DFT results

| Compound | Symmetry | Case | Functional | Remark | Result | measured |
|---|---|---|---|---|---|---|
| ZnSnSeTe | #186 | - | GLLB-SC | doubtful | mean electron mass 0.11 m_e | - |
| orthorhombic calcium zirconium trioxide | #62 | - | hybrid DFT (HSE06) | - | lattice constant a 5.764 Å; lattice constant b 8.012 Å; lattice constant c 5.583 Å; density 4.619 g/cm³; mean distance to the nearest neighbour 2.142 Å; shortest distance from O to its first shell of neighbours 2.091 Å | a = 5.761, b = 8.021, c = 5.594 Å (on the paper's own axes), density = 4.621 g/cm³ (perovskite type, X-ray cell volume) |
| GaCsCl<sub>3</sub> | #221 | started as Pm-3m | DFT (r2SCAN) | - | density of states within about 0.2 eV of the Fermi level 0.165 states/eV per atom; shear modulus (Hill average) 16.27 GPa; Young's modulus (Hill average) 42.24 GPa; elastic constant C11 53.32 GPa; elastic constant C12 25.65 GPa; elastic constant C44 18.13 GPa | - |
| PdRb<sub>2</sub>SSe | #8 | - | PET-MAD-S 1.6 (machine-learned potential) | - | transverse speed of sound in a polycrystal 1.912 km/s; elastic Debye temperature 209.3 K | - |
| Co<sub>9</sub>WTa<sub>2</sub> | #160 | +1% biaxial strain in the (10-10) plane | DFT (r2SCAN) | - | density of states within about 0.4 eV of the Fermi level 0.843 states/eV per atom; energy relative to the unstrained cell 3.690 meV/atom; mean in-plane stress, positive in tension 5.207 GPa | - |
| dihafnium silicide | #189 | - | DFT-LDA | - | energy of formation -0.7 eV/atom | Hf2Si (I4/mcm): formation enthalpy = -190 kJ/mol (298 K) |
| krypton(II) fluoride | #136 | at 4 GPa | PBEsol+D3(BJ) | - | enthalpy relative to the I4/mmm structure 39.63 meV/atom | - |
| Al<sub>2</sub>CoCu<sub>2</sub>Nb | #51 | +2% uniaxial strain along [010] | hybrid DFT (HSE06) | - | volume 13 Å³/atom | - |
| Cu2MnSn | Fm-3m | spins up-up-down-down | DFT (PBEsol) | - | largest spin moment on one atom 3.491 μB; density of states within about 0.4 eV of the Fermi level 0.485 states/eV per atom | Cu2MnSn (Heusler, Fm-3m): ordered moment = 4.1 μB (for Mn) |
| Ga4Te2SeS | R3m | - | PET-OMAD-S+D3(BJ) (machine-learned potential) | - | shear modulus (Hill average) 21.95 GPa; Young's modulus (Hill average) 54.74 GPa; elastic constant C11 86.40 GPa; elastic constant C12 25.37 GPa; elastic constant C13 17.18 GPa; elastic constant C33 47.75 GPa | - |
| SrSnS3 | Cmcm | - | DFT (r2SCAN) | - | energy of formation -1.3 eV/atom | - |
| V<sub>2</sub>CrCN<sub>2</sub> | #139 | - | DFT (PBEsol) | not the ground state | density 6.321 g/cm³; mean distance to the nearest neighbour 1.981 Å; lattice constant a 2.873 Å; lattice constant c 12.34 Å; mean distance from the V site to its 6 nearest neighbours 2.043 Å | - |
| PtMn | P4/mmm | - | HSE03 | - | largest spin moment on one atom 4.248 μB | ordered moment = 4.3 μB (powder, for Mn, 295 K, neutron diffraction) |
| Ba<sub>2</sub>ZnSbBi | #36 | - | PET-OMat-S (machine-learned potential) | - | energy of formation -0.8 eV/atom | - |
| K<sub>2</sub>Ca<sub>2</sub>SbBi | #99 | - | DFT-LDA | - | elastic constant C13 16.29 GPa; elastic constant C33 36.11 GPa; elastic constant C44 6.48 GPa; Poisson's ratio (Hill average) 0.303; longitudinal speed of sound in a polycrystal 3.054 km/s; transverse speed of sound in a polycrystal 1.623 km/s | - |
| CuAu<sub>6</sub>V | #123 | - | MACE-MPA-0 (machine-learned potential) | - | energy of formation 0.0 eV/atom | - |